Calculated properties

1. TiTaSi₂ (space group Pmmm): DFT (PBEsol) density of states within about 0.2 eV of the Fermi level 0.558 states/eV per atom, mean Fermi velocity 4.952 10⁵ m/s
2. CdTe, +0.5% [001] uniaxial strain: Stillinger-Weber (force field) (remark: without LO-TO splitting) highest zone-center phonon 170 cm-1 [experiment: unstrained CdTe (F-43m): highest zone-centre phonon 141 cm⁻¹ (Raman scattering)]
3. Cd2ZnSSe2 (space group Cm): DFT (PBE) lattice constant a 13.92 Å, lattice constant b 4.199 Å, lattice constant c 5.976 Å, density 5.045 g/cm³, mean distance to the nearest neighbour 2.476 Å, β of the conventional cell 115.2 °
4. Al₃B₅Sb₈ (space group P3m1): r²SCAN+D3(BJ) density of states within about 0.4 eV of the Fermi level 0.345 states/eV per atom
5. GaAl (space group P-3m1), +2.4% biaxial strain in the (0001) plane: PET-MAD-S 1.6 (machine-learned potential) volume 17.0 Å³/atom
6. MgCdSSe (space group R3m), +1.2% uniaxial strain along [0001]: DFT (PBEsol) lowest optical phonon at the zone centre (negative if imaginary) 46.56 cm⁻¹
7. ordered W₀.₅Mo₀.₅N (space group Pmm2), +0.75% [100] uniaxial strain: r2SCAN meta-GGA longest distance from Mo to its first shell of neighbours 2.230 Å, mean transverse strain -0.179 %
8. NaBiF2Br2 (space group P4mm), +2% biaxial strain in the (001) plane, other dimensions held: DFT (PBEsol) energy relative to the unstrained cell 5.157 meV/atom, mean in-plane stress, positive in tension 2.012 GPa